Simulation summary

compound  symmetry  system  method  V/N [Å^3/atom]  measured
Nb4Ni  Fmmm  -  PET-OMat-S (machine-learned potential)  16.8  -
Au2LuO6Sc  P2/m  +3% (100) biaxial strain  r²SCAN+SOC  14.0  -
Ba3S8Sn2Sr  C2  -  HISS  29.5  -
Al3BrHg3I2S3  P31m  -  r2SCAN  29.7  -
CoNbO3  R-3  -  r2SCAN  11.0  -
Mg3ZnSi2S8  R-3m  -  PBEsol  18.3  -
CuGaNiPd  I-4m2  -  LDA  12.1  -
Co5Si  P2/m  -  r2SCAN  10.9  -
Mg3Te4Zn  P-43m  -  PET-OMat-S+D3(BJ) (machine-learned potential)  31.8  -
MgN2Ta  R-3m  -  SG4  10.2  -
As4Si3  Fd-3m  -  LDA  19.3  -
In2GeS  R-3m  -  PET-OMat-S (machine-learned potential)  23.5  -
Hg3Mg2SeTe4  R3m  -  r²SCANh  33.3  -
Bi4Rh4SSe3  R3  uniaxial [11-20] strain of +0.8%  PBEsol  20.3  -
BiNa2O6Ta  R3  +1.6% (10-10) biaxial strain  r2SCAN  12.6  -
Mg2Pd3Sb  P-3m1  -  OFR2  16.3  -
kesterite AgCuSe4SnZn  -  -  r2SCAN  24.7  -
Al5CuRh4  P4/mmm  -  PET-OMat-S (machine-learned potential)  13.5  -
AlGaPbS4  P4/nbm  -  LDA  21.9  -
LaAgIn5  P4/mmm  -  PBEsol  25.0  -
Co2IrTi  P4/mmm  -  LDA  11.8  -
Al4BaGa3  P4/mmm  -  PBEsol  20.6  -
CsGaPH  P3m1  -  r2SCAN  23.0  -
PtTe  R-3m  +0.8% biaxial strain in the (0001) plane  HSE06+D3(BJ)  21.4  unstrained PtTe (R-3m): volume 22.65 Å³/atom (diffraction)